Simulation summary

With r2SCAN+rVV10, we obtain for Cs₃Sn₂Br₉ (P3̄m1) a volume per atom of 35.9 Å³/atom. Calculations on ReFeB (Pnma) (no spin) with r2SCAN yield a calculated density of 14.25 g/cm^3, a cohesive energy of 6.23 eV per atom and an electronic DOS g(EF) of 0.541 per eV per atom. Calculations on Sc₃AlO (Pm3̄m) with isotropic Eliashberg theory in PBEsol yield a superconducting Tc within the isotropic approximation to Eliashberg theory of 0.0 K. With r2SCAN+rVV10 with independent particles and HSE06's gap, at long wavelengths, we obtain for ZnAlSbS (R3m) a long-wavelength birefringence in the independent-particle approximation of 0.024 and a n(0) (IPA) of 2.74. With r2SCAN with the coupling to phonons, we obtain for Li₅InB₄ (P2/m) a γ (r2SCAN) of 7.30 mJ/(mol K²). Calculations on YPaPt₄ (I4mm) with phonons alone in r2SCAN, at 300 K yield an electron mean free path λ at 300 K (r2SCAN) of 16.2 nm. With r2SCAN+rVV10, we obtain for Y₃Sn₅Bi₂ (Cmmm) a calculated density of 7.90 g/cm^3, a decomposition energy (negative if stable) of 93 meV/atom, a cohesive energy of 4.12 eV per atom and an electronic DOS g(EF) of 0.42 per eV per atom. With PBE, we obtain for TcRhSi₂ (P2₁) a magnetization M of 0.00 μB per atom. With PBEsol with the coupling to phonons, we obtain for Zr₂Nb₃Se (P4/nmm) an electronic specific heat coefficient γ of 29.28 mJ/(mol K²). With r2SCAN+rVV10 with independent particles and HSE06's gap, at long wavelengths, we obtain for Cs₂TeI₄ (P4/mmm) (gap: HSE06, wavelength: 589, thickness: 500) a n(0) (IPA) of 2.10 and a long-wavelength birefringence in the independent-particle approximation of 0.532. With anisotropic Eliashberg theory in PBEsol, we obtain for Ti₃Sb (Pm3̄n) an anisotropic Eliashberg Tc of 19.5 K. In experiments on it, the superconducting temperature is 5.8 K (A15, highest reported, composition may deviate from 3:1). Calculations on LiAgSb (F4̄3m) with r2SCAN yield a calculated density of 5.85 g/cm^3, a cohesive energy of 2.57 eV per atom and an electronic DOS g(EF) of 0.465 per eV per atom. With r2SCAN+rVV10, we obtain for SrCoGe (P4/nmm) a volume per atom of 24.0 Å³/atom. Calculations on LaThN₂Br (P3m1) (temperature: 300) with Boltzmann equation in r2SCAN yield an isotropic average of the lattice thermal conductivity tensor at 300 K (Boltzmann transport, r2SCAN meta-GGA) of 7.82 W/(m·K). Calculations on Nd₂TiS₅ (Pbam) with r2SCAN yield a calculated density of 4.86 g/cm^3 and a decomposition energy (negative if stable) of 42 meV/atom. With PBEsol, we obtain for YCoGa5 (P4/mmm) a resistivity ρ at 300 K of 13.2 μΩ·cm. Calculations on LiBaBiTe (Imm2) with r2SCAN+rVV10 yield a volume per atom of 31.8 Å³/atom. Calculations on Li2TiSe3 (C2/m) with HSE06 yield a calculated bandgap energy of 1.11 eV. With G0W0@r2SCAN, we obtain for AuPH2 (P4222) (start: r²SCAN) a minimum direct band gap Eg (G0W0 on r2SCAN) of 1.71 eV and a difference between the direct and fundamental band gaps (G0W0 from r2SCAN) of 0.08 eV. Calculations on SrNiO₂ (Fd3̄m) with r2SCAN+U yield a calculated density of 5.91 g/cm^3 and a decomposition energy (negative if stable) of 179 meV/atom. Calculations on BaBeP (P-6m2) with PBEsol yield a magnetization M of 0.00 μB per atom. Calculations on Li₂CoRhO₄ (Pm) (no spin) with r2SCAN+U yield a volume per atom of 8.9 Å³/atom. With r2SCAN, we obtain for Ba₂CaCu₂O₆ (I4/mmm) a heat of formation of -1.96 eV per atom. Calculations on r-BS (R-3m) with r2SCAN yield a heat of formation of -0.47 eV per atom. With r2SCAN, we obtain for LiPd₃H₂ (Cmmm) a volume per atom of 10.6 Å³/atom. Calculations on KSbS₂ (C2/c) with HSE06 yield a calculated minimum vertical gap between the valence and conduction bands of 2.33 eV. Experiment gives it a band gap of 1.67 eV (polycrystal, 300 K, database entry flagged as not calculated). Calculations on Ba₂ZrSe₄ (I4/mmm) with r2SCAN, of the electrons alone, at long wavelengths yield a linear birefringence of 0.223 and a refractive index n of 2.766. Calculations on Li₄OsH₆ (R3̄c) with r2SCAN yield a magnetization M of 0.00 μB per atom. Calculations on BaPbSi₂O₆ (Cmcm) with r2SCAN yield a calculated bandgap energy of 4.41 eV. Calculations on CrS (C2/c) with r2SCAN yield a calculated density of 4.18 g/cm^3, a decomposition energy (negative if stable) of 18 meV/atom and a cohesive energy of 4.10 eV per atom. When it is measured, the density is 4.09 g/cm³ (monoclinic, theoretical density). When CrS (phase not stated) is measured, the cohesive energy is 824 kJ/mol (heats of formation). With r2SCAN with spin-orbit coupling, we obtain for TlPb₂S₂F (P3m1) a VBM spin splitting (r2SCAN) of 23 meV, a Rashba spin-orbit coupling strength at the top of the valence band in r2SCAN of 0.60 eV Å, a uniaxial share of the spin texture around the valence band maximum, calculated with r2SCAN of 50 %, a r2SCAN spin splitting at the conduction band minimum of 29 meV and a Rashba coupling strength αR at the bottom of the conduction band in r2SCAN of 0.48 eV Å. With r2SCAN, we obtain for MoCu2Ga4 (I4/mmm) a heat of formation of -0.14 eV per atom.